Computed values

kagome Bi5CsTi3 by MS2 → atomic volume 30.7 Å³ per atom
ScAu2 (I4/mmm) by PBE → atomic volume 18.7 Å³ per atom
BiErO9W2 (Pnma) by HSE06+D3 → atomic volume 13.2 Å³ per atom; vs experiment: volume = 13.79 Å³/atom (293 K, diffraction)
Ga4SnS7 (Pc) by vdW-DF-cx → atomic volume 22.8 Å³ per atom; vs experiment: volume = 22.91 Å³/atom (293 K, diffraction)
monoclinic potassium ytterbium tungstate by optB88-vdW → atomic volume 13.1 Å³ per atom
CaCl2-type calcium bromide (Pnnm) by vdW-DF3-opt2 → atomic volume 31.8 Å³ per atom; vs experiment: volume = 32.74 Å³/atom (diffraction)
Ge2Na2S6Zn (Cc) by B3LYP (remark: it relaxed far from the starting structure) → atomic volume 25.3 Å³ per atom; vs experiment: volume = 22.68 Å³/atom (293 K, diffraction)
Pt5Se4 (P21/c) by HSEsol → atomic volume 18.0 Å³ per atom; vs experiment: volume = 18.35 Å³/atom (diffraction)